Simulation summary

tetragonal sodium manganese antimonide (NaMnSb) (No. 129) / WC / highest spin moment of any atom 3.923 μ_B; vs experimental value: ordered moment = 4.08 μB (powder, for Mn, 24 K, neutron diffraction)
triclinic cobalt niobium vanadium oxide (CoNbVO$_6$) (No. 1) / hybrid DFT (HSE06) / highest spin moment of any atom 2.672 μ_B
orthorhombic nickel cadmium oxide (NiCd$_3$O$_4$) (No. 47) / HSE12s / highest spin moment of any atom 1.813 μ_B
ilmenite-type MnNiO$_3$, -3% isotropic strain within the (0001) plane / ωB97X / highest spin moment of any atom 2.797 μ_B; vs experimental value: unstrained MnNiO3 (R-3): ordered moment = 2.2 μB (for Mn, neutron diffraction)
rhombohedral lithium ruthenium fluoride (LiRuF$_6$) (No. 148) / DFT (LDA) (remark: doubtful: it relaxed to a cell whose proportions differ from the given one's by over 8%) / highest spin moment of any atom 1.934 μ_B
CoAlF5 (Immm) / vdW-DF2 / highest spin moment of any atom 2.709 μ_B
rhombohedral EuOH (No. 166) / optPBE-vdW / highest spin moment of any atom 6.081 μ_B
stannite Cu$_2$MnSnS$_4$ (No. 121), +1.5% isotropic strain within the (110) plane / DFT (r2SCAN) / highest spin moment of any atom 4.325 μ_B / energy difference ΔE with respect to the unstrained lattice 3.484 meV per atom / half-trace of the in-plane stress tensor (compression negative) 1.832 GPa; vs experimental value: unstrained Cu2MnSnS4 (I-42m): ordered moment = 4.28 μB (single crystal, for Mn, 2 K, single-crystal neutron diffraction)
tetragonal strontium copper chloride (SrCuCl$_4$) (No. 140) / revTPSS (remark: not the ground state) / highest spin moment of any atom 0.528 μ_B
BaSrLaRuO6 (R3) / DFT (LDA) (remark: not the ground state) / highest spin moment of any atom 1.872 μ_B
cubic nickel zirconium fluoride (NiZrF$_6$) (No. 225), -0.75% isotropic strain within the (001) plane / DFT-PBEsol / highest spin moment of any atom 1.708 μ_B / energy difference ΔE with respect to the unstrained lattice 1.381 meV per atom / half-trace of the in-plane stress tensor (compression negative) -1.907 GPa
cubic strontium ruthenium indium oxide (Sr$_2$RuInO$_6$) (No. 225), fixed Sr$_2$RuAlO$_6$ cell / hybrid DFT (HSE06) / highest spin moment of any atom 1.745 μ_B
GdTeCl (P4/nmm) / PBEsol+SOC / highest spin moment of any atom 6.714 μ_B / maximum absolute m$_{orb}$ over all atomic sites 0.105 μ_B
V3MoO6 (R3) / hybrid DFT (HSE06) (remark: doubtful) / highest spin moment of any atom 2.193 μ_B
rhombohedral cobalt niobium oxide (CoNbO$_3$) (No. 148) / BLYP (remark: not the ground state) / highest spin moment of any atom 1.937 μ_B
rhombohedral ScSbNi$_2$O$_6$ (No. 146), under biaxial strain of -1.5% in the (11$\bar{2}$0) plane, other dimensions fixed / hybrid DFT (HSE06) (remark: not the ground state) / highest spin moment of any atom 1.734 μ_B / energy difference ΔE with respect to the unstrained lattice 6.849 meV per atom / half-trace of the in-plane stress tensor (compression negative) -6.988 GPa; vs experimental value: ScSbNi2O6 (R3): ordered moment = 1.87 μB (for Ni, in a helical model with equal moments, at 1.7 K, by neutron diffraction, on a powder)
tetragonal FeAsSiO (No. 99) / DFT (r2SCAN) (remark: not the ground state; doubtful: two programs disagree under PBEsol) / highest spin moment of any atom 3.523 μ_B
orthorhombic manganese tin sulfide (Mn$_2$SnS$_4$) (No. 65) / rev-vdW-DF2+SOC / highest spin moment of any atom 4.159 μ_B / maximum absolute m$_{orb}$ over all atomic sites 0.007 μ_B
cubic barium iron tantalum oxide (Ba$_2$FeTaO$_6$) (No. 225), fixed Ba$_2$AlTaO$_6$ cell / DFT (r2SCAN) / highest spin moment of any atom 4.064 μ_B
rhombohedral gadolinium scandium oxide (GdScO$_2$) (No. 166), pressure: 4 GPa / LDA+U+SOC / highest spin moment of any atom 6.812 μ_B / maximum absolute m$_{orb}$ over all atomic sites 0.015 μ_B
NiSnF6 (R-3), at 10 GPa / DFT-PBEsol / highest spin moment of any atom 1.671 μ_B
tetragonal manganese zinc cobalt selenide (MnZn$_2$CoSe$_4$) (No. 111) / DFT (r2SCAN) / highest spin moment of any atom 4.291 μ_B
LiLu2RuO6 (P21/c) / PBEsol+SOC / highest spin moment of any atom 1.895 μ_B / maximum absolute m$_{orb}$ over all atomic sites 0.024 μ_B
Ba2LaFeO6 (Fm-3m) / hybrid DFT (HSE06) (remark: not the ground state) / highest spin moment of any atom 2.858 μ_B